First-principles data

According to r²SCAN, a free-standing 2D crystal of NbWMoS6 has a density of states N(E) averaged over approximately EF ± 0.2 eV of 0.319 states/eV per atom. At the PET-MAD-S 1.6 (machine-learned potential) level, Hf6C5 (space group C2/m) ((001) in-plane biaxial strain of +0.8%) shows a strain energy of 2.200 meV atom⁻¹ and a direction-averaged in-plane stress σip (positive for tension) of 3.177 GPa. According to PBE, WRu11 (space group R32) has a density of states N(E) averaged over approximately EF ± 0.4 eV of 0.904 states/eV per atom. At the MACE-MPA-0 (machine-learned potential) level, PbSnO3 (space group P4mm) shows an atomic volume of 14.3 Å^3/atom. In the lab, PbSnO3 (Fd-3m) shows a volume of 15.39 Å³/atom (diffraction). According to PBEsol, Zn2PI (space group P-6m2) (at 0.5 GPa) has a cell length a of 3.768 Å, a lattice constant c of 6.594 Å, a crystal density of 5.911 g/cm^3, an average nearest-neighbor distance of 2.613 Å and a mean distance d_avg of the 6 nearest atoms from the P site of 2.503 Å. According to PBEsol, Au3SbS3 (space group R3c) (on the lattice of Ag3SbS3) has an average nearest-neighbor distance of 2.348 Å and a mean distance d_avg of the 3 nearest atoms from the Au site of 2.556 Å. According to PET-MAD-S 1.6 (machine-learned potential), Ga2SbF (space group R-3m) has an E_form of -0.58 eV per atom. According to PW91, Ru2B3 (space group P63/mmc) has a calculated bandgap energy of 0.00 eV. At the AM05 level, BaTiO3 (space group I4/m) shows a hole effective mass (harmonic mean over directions) of 2.170 mₑ. According to PBEsol, Pb5CdTe6 (space group C2/m) (remark: doubtful: the gap is so narrow that the bands may be inverted) has an effective mass of electrons of 0.17 mₑ. At the HSE06@PBE level, Ag2TaNbO6 (space group Cm) shows a calculated smallest direct gap of 3.658 eV. At the PBE level, WMo3S5Se3 (space group Pm) (+3% uniaxial strain along [010], other dimensions held) shows a calculated smallest direct gap of 1.354 eV. According to PET-OMat-S (machine-learned potential), Cu2Mn2PAs (space group P4mm) has a lowest zone-centre optic mode frequency (negative when imaginary) of 82.61 cm⁻¹. According to PBE, Ga6P5As (space group Pmm2) ((100) in-plane biaxial strain of +1.6%) has a cell length a of 3.894 Å, a unit-cell edge length b of 11.95 Å, a lattice constant c of 5.623 Å, a crystal density of 4.111 g/cm^3, an average nearest-neighbor distance of 2.408 Å and a minimum first-shell distance around P of 2.398 Å. According to PBE+D3(BJ), SnGeS2Se2 (space group Pm) (uniaxial strain ε = +2.4% along [001]) (remark: without LO-TO splitting) has a maximum zone-center phonon frequency (no LO-TO splitting) of 321 cm⁻¹. At the PBE level, BaTiTe2H2 (space group Pmm2) ((100) in-plane biaxial strain of +1.5%) shows a lowest zone-centre optic mode frequency (negative when imaginary) of 60.81 cm⁻¹. At the PBEsol level, Ni3Au3Sn2 (space group Pmm2) shows an E_form of -0.03 eV per atom. According to PET-MAD-S 1.6+D3(BJ) (machine-learned potential), trigonal Se (space group P3221) (remark: doubtful: it relaxed to a cell whose proportions differ from the given one's by over 8%) has a lowest zone-centre optic mode frequency (negative when imaginary) of 94.62 cm⁻¹. At the AM05 level, PtSi (space group P213) (remark: doubtful: it includes the strain energy of another functional's geometry) shows an E_form of -0.54 eV per atom. In the lab, PtSi (Pnma) shows a formation enthalpy of -120 kJ/mol, or -0.62 eV/atom (298.15 K). According to PET-OMAD-S (machine-learned potential), In2GaBAs4 (space group I-4) has a Hill shear modulus of 36.59 GPa, a polycrystalline Young's modulus (Hill) of 93.29 GPa, a second-order elastic constant C11 of 105.1 GPa, a second-order elastic constant C12 of 52.32 GPa, a second-order elastic constant C13 of 52.60 GPa and a second-order elastic constant C33 of 96.86 GPa. According to revPBE, InSn (space group R-3m) has a density of states N(E) averaged over approximately EF ± 0.2 eV of 0.472 states/eV per atom and an average Fermi velocity of 13.35 10⁵ m/s. At the PBE level, ZnGeN2 (space group P3m1) shows an E_form of 0.01 eV per atom. At the SevenNet-l3i5 (machine-learned potential) level, ferroelectric LiNbO3 (space group R3c) shows a relative energy E_rel (reference: R-3c structure) of -30.11 meV atom⁻¹. At the PBEsol level, CeLaCo2Si2 (space group P4mm) ((001) in-plane biaxial strain of -0.5%) shows a cell length a of 3.963 Å, a lattice constant c of 6.953 Å, a crystal density of 6.890 g/cm^3, an average nearest-neighbor distance of 2.518 Å, a minimum first-shell distance around Co of 2.290 Å and a largest Co–ligand distance in the first coordination shell of 2.316 Å. At the PBEsol level, rock salt ScN (space group Fm-3m) (+3% biaxial strain parallel to (001), zero out-of-plane strain) shows a lowest zone-centre optic mode frequency (negative when imaginary) of 206.3 cm⁻¹. At the r²SCAN level, Mo2GeSi3 (space group Amm2) (-0.8% uniaxial strain along [100]) shows an atomic volume of 13.7 Å^3/atom. According to PBE, CoNi4Si10 (space group C2/m) (uniaxial strain ε = +1.5% along [010]) has an atomic volume of 13.3 Å^3/atom. At the optB88-vdW level, Hf2SnO6 (space group P-3m1) (remark: doubtful: it includes the strain energy of another functional's geometry) shows an E_form of -3.11 eV per atom. At the GLLB-SC level, antifluorite Li2Se shows a calculated bandgap energy of 5.31 eV. At the vdW-DF-C09 level, α-Ti ((0001) in-plane biaxial strain of -1.6%) shows a lowest zone-centre optic mode frequency (negative when imaginary) of 122.3 cm⁻¹. According to PBE, MnCuP (space group P-62m) has a calculated bandgap energy of 0.00 eV. According to PET-OMat-S (machine-learned potential), Ni3AgCu2In2 (space group Pmm2) has a K0 of 123 GPa.